With DFT-r2SCAN, we obtain for a Pb substitutional on In (next to 2 As and 2 P) in In2Ga5P6As in P1, no. 1 (1 out of 4) an a-axis length of 3.963 angstrom, a b of 8.966 angstrom, a lattice constant c of 9.791 angstrom, an average bond length at the dopant site (4 nearest neighbors) of 2.702 angstrom and a relative variation of the volume per atom of 1.581 %. Calculations on Ni substituting for Si in Fe5Si3 in P63/mcm (1 in 12) with DFT-r2SCAN yield an a-axis length of 6.725 angstrom, a lattice constant c of 4.653 angstrom, an average bond length at the dopant site (11 nearest neighbors) of 2.486 angstrom and a relative variation of the volume per atom of 0.873 %. With DFT-r2SCAN, we obtain for Ga substituting for Si (site 2 of 2) in Pt10GeSi4 in P-1 (1 in 8) an a-axis length of 4.114 angstrom, a b of 5.596 angstrom, a lattice constant c of 10.72 angstrom, an average bond length at the dopant site (8 nearest neighbors) of 2.576 angstrom and a relative variation of the volume per atom of 0.568 %. Calculations on a Ca substitutional on Gd in zircon GdVO4 (1 out of 6) with DFT-PBEsol yield an a-axis length of 7.186 angstrom, a lattice constant c of 6.307 angstrom, an average bond length at the dopant site (8 nearest neighbors) of 2.427 angstrom and a relative variation of the volume per atom of 0.200 %. With rVV10, we obtain for Si substituting for As in As2Te3 in P-1 (1 in 14) an a-axis length of 4.146 angstrom, a b of 4.148 angstrom, a lattice constant c of 10.15 angstrom, an average bond length at the dopant site (6 nearest neighbors) of 2.909 angstrom and a relative variation of the volume per atom of -0.466 %. With DFT-r2SCAN, we obtain for a Cl substitutional on O in ScOF in P41212, no. 92 (12.5% Cl-doped) an a-axis length of 4.969 angstrom, a lattice constant c of 6.498 angstrom, an average bond length at the dopant site (3 nearest neighbors) of 2.503 angstrom and a relative variation of the volume per atom of 5.928 %. With DFT-HSE06, we obtain for a Te substitutional on S in ordered ZnS0.25Se0.75 in Amm2, no. 38 (25% Te-doped) an a-axis length of 4.014 angstrom, a b of 8.033 angstrom, a lattice constant c of 11.34 angstrom, an average bond length at the dopant site (4 nearest neighbors) of 2.612 angstrom and a relative variation of the volume per atom of 2.353 %. Calculations on Cd3Zn2Se3Te2 in P1, no. 1 with DFT-r2SCAN yield an a-axis length of 4.314 angstrom, a b of 6.099 angstrom and a lattice constant c of 11.48 angstrom. With DFT-r2SCAN, we obtain for CsK2ScP2O8 in P-3m1 an a-axis length of 5.509 angstrom and a lattice constant c of 7.853 angstrom. In experiments on it, a = 5.484, c = 7.916 Å (293 K, diffraction). With DFT-PBEsol, we obtain for Fe9Co2Pt in P4/mmm, no. 123 an a-axis length of 4.020 angstrom and a lattice constant c of 8.565 angstrom. Calculations on a Mg substitutional on Fe in RbFeS2 in Immm, no. 71 (1 out of 8) with DFT-r2SCAN yield an a-axis length of 5.559 angstrom, a b of 6.874 angstrom, a lattice constant c of 11.58 angstrom, an average bond length at the dopant site (4 nearest neighbors) of 2.400 angstrom and a relative variation of the volume per atom of 2.152 %. With DFT-r2SCAN, we obtain for a W substitutional on Ca in ordered Sr0.75Ca0.25Zn in P4/mmm, no. 123 (1 out of 4) an a-axis length of 3.748 angstrom, a lattice constant c of 15.39 angstrom, an average bond length at the dopant site (8 nearest neighbors) of 2.637 angstrom and a relative variation of the volume per atom of -3.585 %. Calculations on a Mn substitutional on Fe in FeRh3Al2 in P4/mmm, no. 123 (1 out of 4) with DFT-r2SCAN yield an a-axis length of 2.985 angstrom, a lattice constant c of 8.976 angstrom, an average bond length at the dopant site (8 nearest neighbors) of 2.619 angstrom and a relative variation of the volume per atom of 0.472 %. Calculations on Sn2Ge2SeTe3 in Cm, no. 8 with DFT-r2SCAN yield an a-axis length of 15.10 angstrom, a b of 4.278 angstrom, a lattice constant c of 7.407 angstrom and a lattice parameter β (conventional cell) of 98.29 deg. With DFT-r2SCAN, we obtain for a Zn substitutional on Si in Co3Si in P63/mmc, no. 194 (1 out of 6) (remark: doubtful: the cells may be in different spin or electronic states, so their differences needn't come from the stated change) an a-axis length of 4.944 angstrom, a lattice constant c of 4.054 angstrom, an average bond length at the dopant site (12 nearest neighbors) of 2.483 angstrom and a relative variation of the volume per atom of 5.906 %. Calculations on a B substitutional on C (next to 3 Ni and 6 Ti) in TiNiC in P-62m, no. 189 (1 out of 9) with DFT-r2SCAN yield an a-axis length of 5.646 angstrom, a lattice constant c of 3.177 angstrom, an average bond length at the dopant site (9 nearest neighbors) of 2.283 angstrom and a relative variation of the volume per atom of 0.870 %.